Calculated properties

We ran PBE on Lu2Pt2Sn (P4/mbm) and found that its mean atomic volume is 21 Å^3/atom. When LaPtTe (P63/mmc) is calculated with r2SCAN+rVV10, the mean atomic volume is 25 Å^3/atom. We ran vdW-DF3-opt2 on BiSeI (P4/nmm) and found that its mean atomic volume is 32 Å^3/atom. Measurements on BiSeI (Pnma) find a volume of 32.34 Å³/atom (293 K, diffraction). We ran r2SCAN on BaTaO3 (Pm-3m) and found that its mean atomic volume is 14 Å^3/atom. When Cs2CdTl7 (P4mm) is calculated with r2SCAN, the mean atomic volume is 36 Å^3/atom. We ran r2SCAN+rVV10 on Cu2MnTe2 (F-43m) and found that its mean atomic volume is 21 Å^3/atom. When LiYBiSb (P4/nmm) (no spin) is calculated with r2SCAN, the mean atomic volume is 26 Å^3/atom. We ran r2SCAN on BeB2C2 (P-4n2) and found that its mean atomic volume is 6 Å^3/atom. We ran r2SCAN on LiBe2(BO3)F2 (C2) and found that its mean atomic volume is 11 Å^3/atom. We ran r2SCAN on Li7N2F (P-3m1) and found that its mean atomic volume is 9 Å^3/atom. We ran r2SCAN on Rb2NaPdF6 (I4/mmm) and found that its mean atomic volume is 16 Å^3/atom. When MgAl3 (Pm-3m) is calculated with r2SCAN, the mean atomic volume is 17 Å^3/atom. We ran r2SCANh on Tl2PtS2 (Pbam) and found that its mean atomic volume is 24 Å^3/atom. When CsWIF6 (R3m) is calculated with r2SCAN, the mean atomic volume is 26 Å^3/atom. We ran r2SCAN on Eu2BN2Br (R-3m) and found that its mean atomic volume is 21 Å^3/atom. When KMgVO4 (P6_3) is calculated with r2SCAN, the mean atomic volume is 17 Å^3/atom.